{"compound": "BaSrOTe", "space_group": "P4/mmm", "method": "DFT (LDA)", "remark": "doubtful", "directionally averaged hole effective mass (harmonic mean) [m₀]": 0.828}
{"compound": "AgAl₅S₈", "space_group": "F4̄3m", "system": "at 12 GPa", "method": "DFT (PBE)", "directionally averaged hole effective mass (harmonic mean) [m₀]": 0.910}
{"compound": "TaNbSi2", "space_group": "R-3m", "method": "DFT (r2SCAN)", "volumetric mass density [g/cm^3]": 8.099, "⟨d_NN⟩ [Å]": 2.565, "a-axis length [Å]": 3.632, "c-axis lattice parameter [Å]": 17.77, "mean bond length between the Nb site and its 6 nearest neighbours [Å]": 2.571}
{"compound": "MgCr2O4", "space_group": "I41/amd", "method": "DFT (PBEsol)", "polycrystalline transverse sound velocity [km s⁻¹]": 3.664, "θ_D from elastic constants [K]": 566.1}
{"compound": "TiWO₅", "space_group": "Cc", "method": "DFT (PBE)", "a-axis length [Å]": 12.60, "unit-cell edge length b [Å]": 4.892, "c-axis lattice parameter [Å]": 5.519, "volumetric mass density [g/cm^3]": 6.271, "⟨d_NN⟩ [Å]": 1.821, "β (conventional cell) [°]": 103.9}
{"compound": "ScTeCl", "system": "two-dimensional structure, uniaxial ε = +2% along the shortest lattice translation", "method": "DFT (PBEsol)", "directionally averaged hole effective mass (harmonic mean) [m₀]": 1.520, "energy difference ΔE with respect to the unstrained lattice [meV atom⁻¹]": 0.474, "uniaxial membrane stress (negative in compression) [N/m]": 0.183}
{"compound": "ZrTiGe₂", "space_group": "Pmmn", "method": "DFT (PBE)", "electronic density of states near the Fermi level (within about 0.4 eV) [states/eV per atom]": 0.461}
{"compound": "FeNbSe₄", "space_group": "P6̄m2", "method": "rev-vdW-DF2", "a-axis length [Å]": 3.391, "c-axis lattice parameter [Å]": 12.22, "volumetric mass density [g/cm^3]": 6.338, "⟨d_NN⟩ [Å]": 2.510, "minimum first-shell distance around Fe [Å]": 2.425, "first-shell Fe bond distance (max.) [Å]": 2.425}
{"compound": "FeNiB", "space_group": "Amm2", "method": "MACE-MPA-0 (machine-learned potential)", "Hill shear modulus [GPa]": 110.9, "VRH-averaged elastic modulus E [GPa]": 285.6, "Voigt-Reuss-Hill Poisson ratio ν_VRH": 0.288, "longitudinal wave speed c_L in a polycrystal [km s⁻¹]": 6.941, "polycrystalline transverse sound velocity [km s⁻¹]": 3.787, "θ_D from elastic constants [K]": 605.1}
{"compound": "R8 tin", "space_group": "R3̄", "method": "DFT (PBEsol)", "volume [Å^3/atom]": 30.2, "measured": "Sn (I41/amd): volume = 27.06 Å³/atom (298 K, diffraction)"}
{"compound": "SnSiC₂", "space_group": "R3m", "system": "+2.4% biaxial strain parallel to (0001)", "method": "PBEsol+D3", "remark": "without LO-TO splitting", "maximum zone-center phonon frequency (no LO-TO splitting) [cm-1]": 804}
{"compound": "Mn₂Te₃", "space_group": "R3̄c", "system": "+0.8% biaxial strain parallel to (0001)", "method": "DFT (LDA)", "theoretical band-gap energy [eV]": 0.00}